Cs2MgI2Cl2 (I4/mmm, #139) / r2SCAN / mean electron mass 0.42 m_e
TiNbSnC (P-3m1, #164) / PBEsol / lowest optical phonon at the zone centre (negative if imaginary) 73.56 cm⁻¹ / resistivity from phonons at 300 K (in the basal plane) 14.04 μΩ cm / resistivity from phonons at 300 K (along c) 71.43 μΩ cm / electron-phonon coupling constant λ 0.376 / electrons' mean free path at 300 K 6.994 nm
Na2HOCl (P21/m, #11) / OFR2 / calculated band gap 4.09 eV
lithium oxide (P42/mnm, #136) / vdW-DF-C09 / volume 9.8 Å³/atom; vs expt.: Li2O (Fm-3m): volume 8.26 Å³/atom (diffraction)
Fr2NaGaF6 (Fm-3m, #225) / PBEsol / shear modulus (Hill average) 16.27 GPa / Young's modulus (Hill average) 42.99 GPa / elastic constant C11 51.89 GPa / elastic constant C12 34.28 GPa / elastic constant C44 24.51 GPa
LuScSe2O6F2 (Pm, #6) / r2SCAN / volume 15.2 Å³/atom
NbW3RuC5 (P3m1, #156) / PET-OMat-S (machine-learned potential) / volume 10.6 Å³/atom
Ag2PbZrS2Se2 (C2, #5) / PBEsol (remark: without LO-TO splitting) / top optical phonon 347 cm-1
Ca3Cu2Zn2P4 (P-3m1, #164), -4.5% uniaxial strain along [0001] / PBEsol / volume 17.6 Å³/atom; vs expt.: unstrained Ca3Cu2Zn2P4 (P-3m1): volume 18.71 Å³/atom (diffraction)
SnCdHgZnS4 (Pm, #6) / r2SCAN / lowest optical phonon at the zone centre (negative if imaginary) 28.24 cm⁻¹ / mean electronic relative permittivity 5.772 / long-wavelength refractive index (mean over directions) 2.403
ordered Si2.5Ge0.5C2 (I-4m2, #119) / r2SCAN / lowest optical phonon at the zone centre (negative if imaginary) 119.0 cm⁻¹
Al4Se3O2 (C2/m) / HSE06 / density of states within about 0.2 eV of the Fermi level 0.175 states/eV per atom
SrCdC2N4 (P2/m, #10) / DD-r²SCANH / calculated band gap 4.53 eV
NaZnAs (P-6m2, #187) / LDA / volume 21.3 Å³/atom
PdGeS4 (P2/m, #10) / r²SCAN+rVV10 / energy of formation -0.39 eV/atom
HfZrMoPd (P4mm) / SevenNet-0 (machine-learned potential) (remark: doubtful: it relaxed to a cell whose proportions differ from the given one's by over 8%) / shear modulus (Hill average) 22.56 GPa / Young's modulus (Hill average) 64.73 GPa / elastic constant C11 199.4 GPa / elastic constant C12 148.4 GPa / elastic constant C13 151.7 GPa / elastic constant C33 187.4 GPa